{"compound": "GeBi₂STe₃", "system": "2D slab, +1.5% uniaxial strain in its plane, at right angles to a shortest lattice vector", "method": "DFT-LDA", "remark": "doubtful", "electron affinity [eV]": 5.3}
{"compound": "Ge₂SeCTe₅", "space_group": "P3m1", "method": "rVV10", "lattice constant a [Å]": 4.065, "lattice constant c [Å]": 16.97, "density [g/cm³]": 5.979, "mean distance to the nearest neighbour [Å]": 2.795}
{"compound": "Sc3Y2Al3N8", "space_group": "Cm", "method": "DFT (r2SCAN)", "electron effective mass [electron masses]": 0.49}
{"compound": "LuLaTe6", "system": "sheet, -1.5% biaxial strain in its plane", "method": "PET-MAD-S 1.6 (machine-learned potential)", "energy relative to the unstrained cell [meV/atom]": 6.245, "mean in-plane stress, positive in tension [N/m]": -2.922}
{"compound": "Sr₃Si₂As₄", "space_group": "C2/c", "method": "PBE0@PBE", "calculated band gap [eV]": 2.2}
{"compound": "Nb₅C₂N₃", "space_group": "R3̄m", "system": "at 8 GPa", "method": "PET-OMat-S (machine-learned potential)", "volume [Å³ per atom]": 11}
{"compound": "SnSiO4", "space_group": "P321", "method": "DFT (PBE)", "electron effective mass [electron masses]": 0.50}
{"compound": "nisbite (nickel diantimonide)", "system": "-1.2% biaxial strain in the (001) plane", "method": "SCAN", "calculated band gap [eV]": 0.0}
{"compound": "CaMgNF", "space_group": "I4̄m2", "method": "DFT (PBE)", "hole mass (harmonic mean over directions) [m_e]": 0.966}
{"compound": "α-beryllium dichloride", "method": "GW (G0W0 from PBE)", "calculated band gap [eV]": 9.2}
{"compound": "bismuth(III) telluride", "system": "2D slab", "method": "PBE+D3", "ionization energy [eV]": 5.4}
{"compound": "CoHgAsBr", "space_group": "P3m1", "method": "SevenNet-l3i5 (machine-learned potential)", "elastic constant C44 [GPa]": 3.70, "Poisson's ratio (Hill average)": 0.378, "longitudinal speed of sound in a polycrystal [km/s]": 2.251, "transverse speed of sound in a polycrystal [km/s]": 0.998, "elastic Debye temperature [K]": 116.7}
{"compound": "InGaAl₂Sb₄", "space_group": "Pmm2", "system": "at 2 GPa", "method": "DFT (PBEsol)", "remark": "without LO-TO splitting", "highest zone-center phonon [cm⁻¹]": 328}
{"compound": "Mn₂FeCo", "space_group": "Pmm2", "method": "DFT (PBE)", "remark": "doubtful", "lattice constant a [Å]": 2.469, "lattice constant b [Å]": 3.924, "lattice constant c [Å]": 4.302, "density [g/cm³]": 8.951, "mean distance to the nearest neighbour [Å]": 2.421, "shortest distance from Mn to its first shell of neighbours [Å]": 2.419}
{"compound": "SnSi3C4", "space_group": "P-43m", "method": "GFN1-xTB (tight binding)", "electron effective mass [electron masses]": 0.52}
{"compound": "tetragonal perovskite monostrontium ruthenate", "space_group": "I4/mcm", "system": "+0.75% biaxial strain in the (001) plane", "method": "DFT (PBEsol)", "strain normal to the (001) plane [%]": -0.622}
{"compound": "BaPI", "space_group": "Cc", "system": "+1.6% biaxial strain in the (010) plane", "method": "PET-OMat-S (machine-learned potential)", "lowest optical phonon at the zone centre (negative if imaginary) [cm⁻¹]": 26.20}
{"compound": "yttrium hexaboride", "space_group": "Pm3̄m", "method": "DFT (PBEsol)", "bulk modulus [GPa]": 178, "measured": "bulk modulus = 165.9 GPa (cubic CaB6-type, 300 K, synchrotron X-ray diffraction in diamond anvil cell)"}
{"compound": "CoRu3Si8", "space_group": "Pmmm", "system": "on the lattice of CoNi3Si8", "method": "DFT (PBEsol)", "calculated band gap [eV]": 0.0}
{"compound": "W₃GeSi₅", "space_group": "Fmm2", "system": "at 2.5 GPa", "method": "DFT (PBEsol)", "calculated band gap [eV]": 0.0}
{"compound": "Sr₂TaSnO₆", "space_group": "P4/mmm", "method": "DFT-LDA", "volume [Å³ per atom]": 13}
{"compound": "Pb₃ZrSn₂O₉", "space_group": "P4mm", "method": "DFT (PBE)", "hole mass (harmonic mean over directions) [m_e]": 1.519}
{"compound": "LaMnGa₂", "space_group": "P4/mmm", "system": "+2.4% biaxial strain in the (001) plane", "method": "DFT-LDA", "density of states within about 0.2 eV of the Fermi level [states/eV per atom]": 0.925, "spin polarisation near the Fermi level [%]": -32.80, "largest spin moment on one atom [μB]": 3.010}
{"compound": "NbO2", "space_group": "I41/a", "system": "-0.75% biaxial strain in the (001) plane", "method": "DFT (PBEsol)", "calculated band gap [eV]": 0.2, "measured": "NbO2 (distorted rutile (tetragonal), I41/a): band gap = 0.76 eV (film, 300 K, spectroscopic ellipsometry and absorption spectroscopy)"}